At the r²SCAN level, an interstitial helium atom in SrNb8O14 in Pbam, #55 shows a binding energy of an extra helium atom to the host lattice of -1.19 eV, a ΔV on adding one He atom of 3.0 Å³ and a change in the cell's net magnetic moment due to a single helium interstitial of 0.00 Bohr magnetons.

At the a learned potential (on structures that it relaxed and DFT didn't) level, CaWO4 in I41/a (ion: H, by: interstitial, directions: 3) shows an energy barrier for interstitial hydrogen migration in three dimensions from a machine-learned interatomic potential of 0.631 eV.

At the r2SCAN+rVV10 level, sodium tetrachloroindate in Pbcn, #60 shows a crystal density of 3.06 g cm⁻³, a decomposition energy ΔEd (compound minus competing phases) of 6 meV per atom and a cohesive energy of 3.19 eV atom⁻¹.

At the r2SCAN+rVV10 level, downeyite (selenium dioxide) shows an atomic volume of 14.5 Å3/atom. In the lab, it shows a volume of 14.65 Å³/atom (173 K, diffraction).

At the r2SCAN+U level, Sr7Cu8PdO16 in C2/m, #12 shows an atomic volume of 13.0 Å3/atom.

According to r²SCAN, the (041) facet of Sm3Rh2Ge3 in Cmcm, #63 has an electron work function of 3.04 eV.

According to DD-r2SCANH, Sr3HoRhO6 in R-3c (remark: 4f levels left out) has a calculated bandgap of 4.94 eV.

According to r2SCAN+rVV10, Mg2TeO5 in C2/c has a crystal density of 4.84 g cm⁻³, a decomposition energy ΔEd (compound minus competing phases) of 11 meV per atom and a cohesive energy of 4.72 eV atom⁻¹.

According to r2SCAN+rVV10, SnGe2O6 in P-31m, #162 has an atomic volume of 10.0 Å3/atom.

According to r2SCAN+rVV10, RhBi3 in Pnma has a shear modulus of 18 GPa and a Young's modulus of 48 GPa.

According to r²SCAN, HfZr3N4 in P-3m1, #164 has an atomic volume of 12.0 Å3/atom.

At the r²SCAN level, SrMgP3O2N5 in P2_1/c, #14 shows a compression modulus of 111 GPa.